Simulation summary

| formula | space group | case | functional | theoretical smallest direct gap [eV] | experiment |
|---|---|---|---|---|---|
| scandium orthoniobate (ScNbO4) | C2/m, #12 | - | DSH | 6.763 | ScNbO4 (P2/c): optical gap = 4.8 eV (from a fit with excitons, not a Tauc plot, at room temperature, by diffuse reflectance, on a powder) |
| In5PAs2Sb2 | Imm2 | - | DFT-HSE06 | 0.295 | - |
| BaCaPH | P63mc, #186 | - | DFT-r2SCAN | 2.063 | - |
| RhAsSe | P213, #198 | - | DFT (LDA) | 1.354 | - |
| zinc-blende Si0.5Ge0.5 | - | - | SOGGA11-X | 4.219 | - |
| CsRbOsO2F4 | Cm | +3% biaxial strain in the (001) plane | DFT-HSE06 | 3.218 | - |
| Y2ScInN4 | Cmmm, #65 | 8 GPa | DD-RSH-CAM | 2.044 | - |
| zinc(II) selenide (ZnSe) | - | +1.8% [110]/[001] shear strain | vdW-DF3-opt1 | 1.083 | unstrained ZnSe (F-43m): band gap = 2.69 eV (bulk, UV-Vis absorption) |